Simulation summary

crystal & symmetry & system & method & remark & result & observed \\
\hline
In$_2$S$_3$ & R$\bar{3}$c, No. 167 & - & DFT (PBE) & - & calculated direct gap E$_g$,dir 0.805 eV & In2S3 (β, I41/amd): smallest direct gap = 2.03 eV (300 K, optical) \\
CdSnS3 & R-3 & - & DFT (PBE) & - & calculated widest gap in the density of states around E$_F$ 0.371 eV; calculated gap between the highest occupied and lowest unoccupied levels 0.371 eV & - \\
bcc Mo & - & (110) surface plane, 11.0-Å-thick slab & DFT-LDA & - & work function φ 4.83 eV & work function = 4.95 eV ((110) face) \\
NiAl$_2$ & P$\bar{3}$m1, No. 164 & cadmium-on-aluminum substitution ($\mathrm{Cd_{Al}}$), 5.56% Cd-doped & DFT-LDA & - & mean density of states in a window of roughly ±0.4 eV centred on E$_F$ 0.442 states/eV per atom & - \\
CuInSe$_2$ & P$\bar{4}$m2, No. 115 & lead-on-indium substitution ($\mathrm{Pb_{In}}$), 1 out of 8 & DFT (PBE) & - & ΔE$_{sub}$ 0.92 eV & - \\
zincite (ZnO) & - & (10$\bar{1}$0) surface plane, 11.2-Å-thick slab & DFT (r2SCAN) & - & surface energy γ 1.12 J/m² & - \\
La$_3$Y & P6$_3$/mmc, No. 194 & (0001) surface plane, 6.0-Å-thick slab & optB86b-vdW & doubtful: it includes the strain energy of another functional's geometry & surface energy γ 0.86 J/m² & - \\
Ca$_2$Mg$_4$As$_3$N & Cm, No. 8 & - & DFT (PBE) & - & B$_0$ 48 GPa & - \\
CdZnSnO$_4$ & Pmma, No. 51 & - & MACE-MPA-0 (machine-learned potential) & - & atomic volume 13.4 Å³/atom & - \\
α-GeTe & - & (11$\bar{2}$0) surface plane, 4.2-Å-thick slab & DFT (r2SCAN) & doubtful: it includes the strain energy of another functional's geometry & surface energy γ 0.21 J/m² & - \\
LaCuOS & P$\bar{6}$m2, No. 187 & (11$\bar{2}$0) surface plane, 8.0-Å-thick slab & PBE+U+D3 & - & surface energy γ 0.46 J/m² & - \\
NiAl & - & film, in (11$\bar{2}$0) orientation,, approximately 8 Å thick, {110} in cubic notation, with gallium replacing the outermost aluminum & DFT (PBE) & - & mean density of states in a window of roughly ±0.2 eV centred on E$_F$ 0.610 states/eV per atom & - \\
FeCo2Ni2 & C2/m & - & MEAM (force field) & without LO-TO splitting & highest optical phonon frequency at Γ 316 cm-1 & - \\
dhcp Al & - & neutral vacancy ($\mathrm{V_{Al}}$) (site 2 of 2), 48-site supercell & DFT (PBEsol) & doubtful & mean density of states in a window of roughly ±0.4 eV centred on E$_F$ 0.427 states/eV per atom & - \\
Sn$_3$SSe$_5$ & Cm, No. 8 & atomically thin sheet, 1-layer slab & rev-vdW-DF2 & doubtful & valence band maximum below the vacuum level 6.16 eV & - \\
CoAl & R-3m & (10-10) surface, 4.7 Å film & DFT (PBE) & - & calculated band gap E$_g$ 0.00 eV & bulk CoAl (Pm-3m): band gap = 0 eV (metallic, no gap) \\
BaMgF$_2$Cl$_2$ & Cm, No. 8 & - & PW91 & - & calculated widest gap in the density of states around E$_F$ 5.377 eV; calculated gap between the highest occupied and lowest unoccupied levels 5.377 eV & - \\
CdSe & - & (10-10) film, about 15 Å thick, with S for the outermost Se & PBE0@PBE & - & calculated direct gap E$_g$,dir 2.569 eV & - \\
theta-Al$_2$Cu & I4/mcm, No. 140 & gallium-on-aluminum substitution ($\mathrm{Ga_{Al}}$), 1 out of 16 & DFT (PBE) & - & lattice parameter along the a axis 6.063 Å; length of lattice vector c 4.889 Å; avg. dopant–NN distance (15 neighbors) 2.959 Å; ΔV$_{atom}$/V$_{atom}$ 0.342 % & - \\
Mg2BrCl3 & - & sheet & rSCAN & - & conduction band minimum below the vacuum level 2.68 eV & - \\
In$_5$GaAs$_6$ & Cm, No. 8 & - & PBEsol+D3(BJ) & - & calculated band gap E$_g$ 0.00 eV & - \\
In$_2$GaAl$_2$N$_5$ & Imm2, No. 44 & - & AM05 & doubtful & hole effective mass (harmonic mean over directions) 1.033 m0 & - \\
GaSe & - & neutral vacancy on the gallium sublattice ($\mathrm{V_{Ga}}$) in a sheet, 64-site supercell & DFT (PBE) & - & height difference Δz between the highest and lowest atoms 5.154 Å; average outward displacement of the defect's nearest neighbors -0.284 Å; largest displacement magnitude among host-lattice atoms 1.313 Å & - \\
CrB-type SrSi & - & (001) surface plane, 10.1-Å-thick slab & DFT (PBEsol) & doubtful: it includes the strain energy of another functional's geometry & surface energy γ 0.75 J/m² & - \\
zinc-blende ScN & - & neutral vacancy on the scandium sublattice ($\mathrm{V_{Sc}}$), N-rich environment, 32 atoms per supercell & PET-OMat-S (machine-learned potential) & - & formation energy 5.91 eV & - \\
GaAl$_4$P$_5$ & Imm2, No. 44 & neutral vacancy on the phosphorus sublattice ($\mathrm{V_{P}}$) (next to 3 Al and 1 Ga), 30-atom host supercell, chemical potentials taken from the elemental phases & DFT (PBE) & - & formation energy 4.03 eV & - \\
HfSiO$_4$ & F$\bar{4}$3m, No. 216 & - & DFT (PBE) & - & atomic volume 23.5 Å³/atom & HfSiO4 (I41/amd): volume = 10.73 Å³/atom (diffraction) \\
Mo3ReS6Se2 & Cm & Cl substituting for S (site 1 of 6), 8.33% Cl & r2SCAN+rVV10 & - & mean density of states in a window of roughly ±0.4 eV centred on E$_F$ 0.155 states/eV per atom & - \\
Pd2Se2TeS & P21 & - & DFT (PBEsol) & - & mean nearest-neighbour (NN) distance of tellurium for a coordination number of 3 2.593 Å & - \\
HfVGe & I4/mmm, No. 139 & (001) surface plane, 14.4-Å-thick slab & DFT (PBE) & - & average distance from each atom to its closest neighbor 2.651 Å; slab thickness between the outermost nuclei 11.69 Å; closest atom–atom distance 2.628 Å & - \\
AgSe & F$\bar{4}$3m, No. 216 & (110) surface plane, 10.5-Å-thick slab & r2SCAN+D3(BJ) & - & work function φ 6.04 eV & - \\
ZrTiO$_4$ & P2$_1$2$_1$2, No. 18 & (010) surface plane, 7.7-Å-thick slab & DFT (PBE) & - & average distance from each atom to its closest neighbor 1.927 Å; slab thickness between the outermost nuclei 6.725 Å; closest atom–atom distance 1.817 Å & - \\